Calculated properties

When F substituting for O in La4Cu2O (I4/mmm) (1 in 5) is calculated with r2SCAN, the a-axis length is 5.003 Å, the lattice constant c is 14.38 Å, the ⟨d⟩ from the doped site to its 6 NNs is 2.663 Å and the atomic volume change ΔΩ/Ω_0 is 0.573 %.
We ran PBEsol on a neutral V_Ga center (5-fold site) in ordered YPt₂In₀.₅Ga₁.₅ (P4̄m2) (30-atom simulation cell) and found that its DOS within ~0.4 eV of E_F is 0.482 states/eV per atom.
We ran r2SCAN on a (100) thin film of CsAgBr₂ (with a thickness of about 10 Å) and found that its electron affinity is 2.77 eV.
We ran LDA on an As_S center (site 3 of 5) in ordered Mg₀.₁₂₅Zn₀.₈₇₅S₀.₆₂₅Se₀.₃₇₅ (Cm) (site fraction 1/10) (remark: doubtful) and found that its total spin magnetic moment of the cell is 0.333 μ_B and its maximum local spin moment is 0.159 μ_B.
We ran HSE06 on Zr substituting for Ca in CaAgZn4 (F-43m) (1 in 4) and found that its DOS within ~0.4 eV of E_F is 0.350 states/eV per atom.
We ran r2SCAN on ordered BaSn₀.₅Ge₀.₅ (Amm2) and found that its DOS within ~0.2 eV of E_F is 0.303 states/eV per atom and its mean carrier speed at the Fermi energy is 3.129 10⁵ m/s.
When a neutral Ag_Al center in Ag₂AlTe₃ (Cc) (pure-element reservoirs, 36-atom supercell) is calculated with r2SCAN (remark: doubtful: it includes the strain energy of another functional's geometry), the E_form is 1.98 eV.
When a (100) thin film of Nb₂Se (with a thickness of about 14 Å) is calculated with MS-PBEl, the workfunction is 3.80 eV.
When a neutral Au_La center in LaAuS₂ (Pmma) (pure-element reservoirs, 32-atom supercell) is calculated with MACE-MPA-0 (machine-learned potential), the E_form is 6.81 eV.
We ran OFR2 on a Cd_Au center (site 3 of 4) in Au₄In₃Sb₃ (P3m1) (25% Cd doping) and found that its DOS within ~0.4 eV of E_F is 0.423 states/eV per atom.
We ran PBEsol on YHf₅In₈ (Cmmm) (pair in the close arrangement) (remark: doubtful: the result may have an error that comes from the set-up or the analysis) and found that its pair association energy (negative favors association) is -0.182 eV.
We ran PBEsol on Cu6AsPS4Se4 (Amm2) and found that its calculated E_gap is 0.00 eV.
When a 2D sheet of BSe (R3m) (4 layers thick) is calculated with TASK, the electron affinity is 2.40 eV.
When the Cs₅CuSb₂(112̄0) surface (R3̄m) (t_film = 15.9 Å) is calculated with HSE06, the surface formation energy is 0.23 J m-2.
We ran HSE06 on the MgY₂Ga₂(100) surface (P4/mbm) (t_film = 14.6 Å) (remark: doubtful: it includes the strain energy of another functional's geometry) and found that its surface formation energy is 1.39 J m-2.
We ran HSE06 on a Mn_Ag center in AgInSe₂ (R3̄m) (14.3% Mn doping) (remark: doubtful: the moment doesn't fit the electron count, so bands are partly filled on this k-mesh) and found that its calculated E_gap (HOMO-LUMO) is 0.000 eV, its total spin magnetic moment of the cell is 5 μ_B and its maximum local spin moment is 4.665 μ_B.
We ran PBEsol on a Na_Mo center (site 1 of 2) in MoN (P6₃/mmc) (25% Na doping) and found that its DOS within ~0.4 eV of E_F is 0.199 states/eV per atom.
We ran r2SCAN on La₂ScZn₃Ga₄ (C222) and found that its DOS within ~0.4 eV of E_F is 0.374 states/eV per atom.
When LiEuO2 (Pnma) is calculated with PBEsol, the mean atomic volume is 12.9 Å³/atom.
When a Bi_Se center (next to 4 Zn) in HgZn₅Se₂Te₄ (P3) (25% Bi doping) is calculated with HSE06, the calculated largest spacing between adjacent energy levels near the Fermi level is 1.106 eV and the calculated E_gap (HOMO-LUMO) is 0.000 eV.
We ran PBEsol on the (110) surface of Hf3Zr2C5 (I4/mmm) (6.9 Å film) and found that its workfunction is 3.95 eV.
When the KPbF₂Br(100) surface (Cmcm) (t_film = 8.9 Å) is calculated with PET-MAD-S 1.6 (machine-learned potential), the surface formation energy is 0.35 J m-2.
We ran r2SCAN+rVV10 on the AuAg₂Sn(100) surface (I4̄m2) (t_film = 6.5 Å) and found that its workfunction is 4.40 eV.
We ran PET-OMAD-S (machine-learned potential) on a neutral V_As center (next to 6 Rh and 3 Ti) in TiRhAs (P31m) (pure-element reservoirs, 27-atom supercell) and found that its E_form is 1.57 eV.
We ran SOGGA on the (11-20) surface of WTi2SiC4 (P3m1) (4.8 Å film) (remark: doubtful: it includes the strain energy of another functional's geometry) and found that its surface formation energy is 2.09 J m-2.
We ran r2SCAN on a neutral Al vacancy (site 3 of 5) in Ba2MgAl7 (P-4m2) (30-atom cell, from the pure elements) and found that its E_form is 1.18 eV.
We ran r2SCAN+D4 on Ag substituting for Mg in K2MgC2O6 (R-3m) (1 in 4) (remark: doubtful: the moment doesn't fit the electron count, so bands are partly filled on this k-mesh) and found that its calculated largest spacing between adjacent energy levels near the Fermi level is 4.670 eV and its calculated E_gap (HOMO-LUMO) is 0.000 eV.
We ran LC-ωPBE on a Pb_Ag center in AgC₄N₃ (Ima2) (site fraction 1/4) and found that its calculated E_gap (HOMO-LUMO) is 6.056 eV, its total spin magnetic moment of the cell is 1 μ_B and its maximum local spin moment is 0.233 μ_B.
We ran LC-ωPBE on a Lu_Ca center in scheelite-type CaMoO₄ (I4₁/a) (12.5% Lu doping) (remark: doubtful: the run may have ended in a false, metastable or unconverged electronic or spin state) and found that its calculated largest spacing between adjacent energy levels near the Fermi level is 5.729 eV, its calculated E_gap (HOMO-LUMO) is 0.000 eV and its maximum local spin moment is 0.270 μ_B. Measurements on undoped CaMoO4 (tetragonal scheelite, I41/a) find a band gap of 4.5 eV (single crystal, optical absorption).
When a Ta_V center in VSe (Cmcm) (site fraction 1/16) is calculated with HSE06 (remark: doubtful: it includes the strain energy of another functional's geometry), the ΔE_sub is 2.78 eV.
We ran rVV10 on a neutral Se interstitial in HfZr3Se6Te2 (P3m1) (36-atom cell, from the pure elements) and found that its E_form is 1.49 eV.
When the TiW₂NbO₈(010) surface (Cmm2) (t_film = 3.4 Å) is calculated with PBEsol+DMFT, the largest local d moment surviving at long times in the paramagnet is 1.427 μ_B and the highest instantaneous on-site magnetic moment of the d electrons is 1.821 μ_B.